Calculations on rhombohedral GeS (germanium monosulfide) in R3m, No. 160 (-3% equibiaxial strain in (0001)) with DFT-PBEsol (remark: doubtful; without LO-TO splitting) yield a highest Γ-point phonon frequency of 153 cm^-1.
With PET-OMat-S+D3(BJ) (machine-learned potential), we obtain for orthorhombic ordered Ge0.5Si0.5O2 in Cmmm, No. 65 (+2% equibiaxial strain in (001)) an E(ε) − E(0) of 8.378 meV per atom and an average in-plane stress (tensile positive) of 7.267 GPa.
Calculations on tetragonal MoCu in P4/nmm, No. 129 (keeping the TiCu lattice) with DFT-PBEsol yield an electronic density of states near the Fermi level (within about 0.2 eV) of 0.663 states/eV per atom, a mean Fermi velocity ⟨v_F⟩ of 3.559 10⁵ m/s, a ħω_p (directional average) of 5.070 eV, an in-plane Drude plasma frequency of 5.334 eV, a c-axis unscreened plasma energy of 4.494 eV and a direction-averaged ρλ of 9.774 10⁻¹⁶ Ω m².
Calculations on an ultrathin sheet of BP (boron phosphide) with RPBE yield an average two-dimensional elastic modulus E_2D of 132.8 N/m.
With MACE-MPA-0 (machine-learned potential), we obtain for Cs2AgTaS4 in Fddd (+3% uniaxial strain along [001], other dimensions held) an E(ε) − E(0) of 2.269 meV per atom and a σ (uniaxial, tension positive) of 0.682 GPa.
With rev-vdW-DF2, we obtain for trigonal ordered W0.5Mo0.5TaS4 in P3m1, No. 156 (under 3 GPa) an electronic density of states near the Fermi level (within about 0.4 eV) of 0.317 states/eV per atom.
Calculations on orthorhombic ordered W0.5Mo0.5N in Pmm2, No. 25 with DFT (LDA) yield an average volume per atom of 10 Å³ per atom.
With MACE-MPA-0 (machine-learned potential), we obtain for tetragonal BaFe2TiO6 in P4/mmm, No. 123 (remark: without LO-TO splitting) a highest Γ-point phonon frequency of 656 cm^-1.
With DFT-r2SCAN, we obtain for monoclinic ordered Mg0.5Cd0.25Zn0.25O in Pm, No. 6 (+0.8% equibiaxial strain in (001)) an average volume per atom of 13 Å³ per atom.
Calculations on an ultrathin sheet of SnSSe (uniaxial strain of -0.75% in the sheet plane, transverse to the shortest primitive vector) with vdW-DF2 (remark: doubtful) yield an E_vac − E_VBM of 6.8 eV.
With PET-OMat-S (machine-learned potential), we obtain for orthorhombic HfZr2NbO8 in Pmm2, No. 25 a shear modulus (VRH average) of 41.42 GPa and a Young's modulus (Voigt–Reuss–Hill average) of 114.8 GPa.
With MACE-MPA-0 (machine-learned potential), we obtain for orthorhombic ordered In0.75Ga0.25As0.75Sb0.25 in Amm2, No. 38 a Debye temperature derived from elastic moduli of 209.4 K.
With PET-MAD-S 1.6 (machine-learned potential), we obtain for cubic VP (vanadium phosphide) in Fm-3m, No. 225 (remark: without LO-TO splitting) a highest Γ-point phonon frequency of 308 cm^-1.
With DFT (LDA), we obtain for monoclinic NaVO2 in C2/m, No. 12 (remark: doubtful: it includes the strain energy of another functional's geometry) an E_f of -2.4 eV atom⁻¹.
Calculations on orthorhombic Ba2ScTaO6 in Amm2, No. 38 with MACE-MPA-0 (machine-learned potential) yield an average volume per atom of 15 Å³ per atom.
With DFT-PBEsol, we obtain for tetragonal Hf2NbTiO8 in P-42m, No. 111 ((001) plane strained biaxially by +1.5%, remaining dimensions unchanged) a theoretical band gap of 0.0 eV.
Calculations on β-silicon nitride (-2% equibiaxial strain in (10-10)) with HSE06@PBE yield a theoretical band gap of 6.0 eV. In experiments on unstrained Si3N4 (amorphous), the band gap is 5.0 eV (stoichiometric).
With HSE06+D3(BJ)-ATM, we obtain for orthorhombic ordered Ga0.75Al0.25P0.75Sb0.25 in Pmm2, No. 25 (keeping the Ga3AlAs3Sb lattice) a theoretical band gap of 1.4 eV.
With DFT-PBEsol, we obtain for EuZn2PAs in P3m1 an electronic density of states near the Fermi level (within about 0.2 eV) of 0.685 states/eV per atom, a spin polarization around the Fermi energy of 94.13 % and a largest single-site spin moment (m_max) of 6.553 μ_B.
Calculations on ZrMoS3Te in P3m1 with PBE+D3(BJ) yield an electronic density of states near the Fermi level (within about 0.2 eV) of 0.621 states/eV per atom, a ħω_p (directional average) of 2.327 eV, an in-plane Drude plasma frequency of 2.842 eV, a c-axis unscreened plasma energy of 0.311 eV, a direction-averaged ρλ of 22.48 10⁻¹⁶ Ω m² and a ρλ figure of merit for basal-plane transport of 15.34 10⁻¹⁶ Ω m².
With PET-MAD-S 1.6 (machine-learned potential), we obtain for monoclinic PtCu3Al6 in Pm, No. 6 (under uniaxial strain of -1% in the [001] direction) an average volume per atom of 15 Å³ per atom.
Calculations on cubic ZnMgFeH6 in F-43m, No. 216 with DFT-PBE yield an effective mass of electrons of 0.90 m0.
Calculations on monoclinic InGa5P6 in Cm, No. 8 with MACE-MPA-0+D3(BJ) (machine-learned potential) yield an E_f of -0.4 eV atom⁻¹.
With DFT-PBE, we obtain for Li2SnMoO6 in R3 a low-frequency dielectric constant of 39.
With DFT-PBE, we obtain for ceria (CeO2) a theoretical lowest direct bandgap of 2.172 eV. When CeO2 (Fm-3m) is measured, the smallest direct gap is 3.37 eV (fluorite, powder, diffuse reflectance).
Calculations on rhombohedral Fe5TiO8 in R-3m, No. 166 with PET-OMat-S (machine-learned potential) (remark: not the ground state) yield an average volume per atom of 11 Å³ per atom.
With vdW-DF2, we obtain for hexagonal Ru2B3 in P63/mmc, No. 194 an average volume per atom of 10 Å³ per atom. Experiment gives Ru2B3 (P63/mmc) a volume of 9.36 Å³/atom (diffraction).
With DFT-PBE, we obtain for triclinic ordered ScIn0.5Ga0.5O3 in P1, No. 1 (P1 ordered phase, 57% dissimilar pairs) an E_f of -2.5 eV atom⁻¹.
Calculations on rhombohedral CaCo2ZrO6 in R32, No. 155 with DFT-PBEsol yield an average volume per atom of 10 Å³ per atom.
Calculations on SnSi3O8 in Cmmm (-1.2% uniaxial strain along [100]) with DFT-PBEsol yield an E(ε) − E(0) of 2.111 meV per atom and a σ (uniaxial, tension positive) of -5.932 GPa.
With PBEsol0, we obtain for Hg2Zn2S3Se in P3m1 a theoretical lowest direct bandgap of 1.459 eV.
Calculations on cubic Ba4Sn3PbO12 in Im-3m, No. 229 with DFT-PBE yield an electronic density of states near the Fermi level (within about 0.4 eV) of 0.044 states/eV per atom.